{"compound": "Rb2LiPF6", "space_group": "Fm-3m", "method": "HSE06", "remark": "doubtful", "m_h* (harmonic average over directions) [m_0]": 2.546}
{"compound": "Mn3Si", "space_group": "P63/mmc", "system": "spins 120° order", "expt.": "Mn3Si (Fm-3m): band gap = 0 eV (a metal, no gap)", "method": "PBEsol", "theoretical bandgap energy [eV]": 0.0}
{"compound": "Mg2Zn2SeTe3", "space_group": "P-4m2", "method": "HSE06", "theoretical bandgap energy [eV]": 2.6}
{"compound": "Cs2GeCl3Br", "space_group": "I4mm", "system": "lattice parameters set to Cs2SnCl3Br values", "method": "EV93", "m_h* (harmonic average over directions) [m_0]": 0.432}
{"compound": "Mn2SiGe", "space_group": "P2_1", "method": "PET-OMat-S (machine-learned potential)", "volume [Å3/atom]": 13}
{"compound": "CuIn2S4", "space_group": "I-4", "method": "PBEsol", "volume [Å3/atom]": 22}
{"compound": "Cs2CaMn2Te4", "space_group": "C2/m", "method": "HSE06", "theoretical bandgap energy [eV]": 2.8}
{"compound": "RuPdGe2Si2", "space_group": "R-3m", "system": "on the lattice of RuNiGe2Si2", "method": "WC", "electronic DOS in a window of about ±0.2 eV centered on the Fermi energy [states/eV per atom]": 0.375}
{"compound": "Cd3Zn2Se3Te2", "space_group": "Cm", "system": "-2.25% uniaxial strain along [100], other dimensions held", "method": "PBEsol", "m_h* (harmonic average over directions) [m_0]": 0.404, "energy relative to the unstrained structure [meV atom⁻¹]": 4.144, "σ_uniaxial (tensile > 0) [GPa]": -2.010}
{"compound": "ZrMoWO8", "space_group": "Cm", "system": "[010] axis strained uniaxially by +0.75%", "method": "PBEsol", "volume [Å3/atom]": 17}
{"compound": "Hf2Ni4ZnGa", "space_group": "P-3m1", "system": "[1-100] axis strained uniaxially by +1.6%", "method": "LAK", "electronic DOS in a window of about ±0.2 eV centered on the Fermi energy [states/eV per atom]": 0.610}
{"compound": "η2-AlCu", "space_group": "C2/m", "system": "+1.5% biaxial strain in the (001) plane", "method": "EAM (force field)", "energy relative to the unstrained structure [meV atom⁻¹]": 4.881, "average of the two in-plane principal stresses (tension taken as positive) [GPa]": 3.501}
{"compound": "RbIBr2", "space_group": "R-3m", "method": "LDA", "electron effective mass [m_0]": 0.74}
{"compound": "Zn4P2ClI", "space_group": "R-3m", "method": "PET-MAD-S 1.6 (machine-learned potential)", "remark": "without LO-TO splitting", "highest Γ-point phonon frequency [1/cm]": 235}
{"compound": "ZnGeP2", "space_group": "Fdd2", "expt.": "ZnGeP2 (I-42d): volume = 20.05 Å³/atom (diffraction)", "method": "PBEsol", "volume [Å3/atom]": 20}
{"compound": "Zr12AlGaO2", "space_group": "R-3", "system": "+1% (0001) biaxial strain", "method": "r2SCAN", "out-of-plane strain ε_⊥ for the (0001) orientation [%]": -0.696}
{"compound": "SnS2", "space_group": "Fd-3m", "system": "+1.2% [001]/[110] shear strain", "expt.": "unstrained SnS2 (CdI2 type, P-3m1): smallest direct gap = 2.88 eV (single crystal, forbidden direct transitions, optical absorption)", "method": "HSE06", "theoretical minimum vertical band gap [eV]": 2.255, "energy relative to the unstrained structure [meV atom⁻¹]": 0.387, "shear component of the stress tensor [GPa]": 0.450}
{"compound": "Zr2CoGe2", "space_group": "C2/m", "method": "MACE-MPA-0 (machine-learned potential)", "bulk modulus B [GPa]": 141}
{"compound": "V3NbRu2", "space_group": "P4/mmm", "method": "SevenNet-l3i5 (machine-learned potential)", "elastic stiffness c44 [GPa]": 30.37, "Poisson's ratio ν_H in the Hill approximation": 0.426, "polycrystalline longitudinal sound velocity [km s⁻¹]": 5.843, "transverse sound velocity v_t of the polycrystalline aggregate [km s⁻¹]": 2.102, "Debye characteristic temperature from elastic data [K]": 292.8}
{"compound": "TlGaSeTe", "space_group": "R3m", "method": "rVV10", "remark": "doubtful", "c-axis length [angstrom]": 50.01}
{"compound": "LiSr2AuO4", "space_group": "P4/mmm", "method": "r2SCAN", "formation energy per atom [eV/atom]": -2.1}
{"compound": "CdIn2SiO6", "space_group": "R3", "method": "TPSS", "remark": "doubtful: it includes the strain energy of another functional's geometry", "formation energy per atom [eV/atom]": -1.8}
{"compound": "MoSbF6", "space_group": "R-3", "method": "r2SCAN50", "onset of the high-absorption region (α ≥ 10/μm) [eV]": 7.957, "reflectance R at λ = 589 nm [%]": 4.305, "real part of the complex refractive index at 589 nm": 1.524, "extinction coefficient at 589 nm": 0.000, "real part of the complex refractive index at 193 nm": 1.650, "extinction coefficient at 193 nm": 0.000}
{"compound": "BaSrCr4O8", "space_group": "P-31m", "method": "BEEF-vdW", "remark": "doubtful: it includes the strain energy of another functional's geometry", "formation energy per atom [eV/atom]": -2.1}
{"compound": "C14H18Br2At2N2", "space_group": "P-1", "method": "r2SCAN", "volume [Å3/atom]": 13}
{"compound": "Y3AsS", "space_group": "P21/m", "system": "on the lattice of Sc3AsS", "method": "LDA", "electronic DOS in a window of about ±0.2 eV centered on the Fermi energy [states/eV per atom]": 0.742}
{"compound": "Sn2S3", "space_group": "C2/m", "method": "r2SCAN", "electronic DOS in a window of about ±0.2 eV centered on the Fermi energy [states/eV per atom]": 0.414}
{"compound": "Mg2Cd3Se5", "space_group": "I-4m2", "method": "CHGNet 0.3.0 (machine-learned potential)", "elastic stiffness c44 [GPa]": 9.55, "Poisson's ratio ν_H in the Hill approximation": 0.429, "polycrystalline longitudinal sound velocity [km s⁻¹]": 3.595, "transverse sound velocity v_t of the polycrystalline aggregate [km s⁻¹]": 1.268, "Debye characteristic temperature from elastic data [K]": 139.7}
{"compound": "CeNiPb", "space_group": "P6_3/mmc", "method": "r2SCAN", "wavenumber of the lowest-lying optical phonon at the Brillouin zone centre (negative if imaginary) [1/cm]": -76.40}
{"compound": "La3Rh2CdGa2", "space_group": "Amm2", "method": "BEEF-vdW", "formation energy per atom [eV/atom]": -0.7}
{"compound": "MoPt2", "space_group": "Immm", "system": "at 12 GPa", "expt.": "MoPt2 (Immm) at ambient pressure: volume = 14.77 Å³/atom (diffraction)", "method": "r2SCAN", "volume [Å3/atom]": 15}
{"compound": "monoclinic Ga2S3", "space_group": "Cc", "expt.": "volume = 21.34 Å³/atom (294 K, diffraction)", "method": "PBEsol", "volume [Å3/atom]": 22}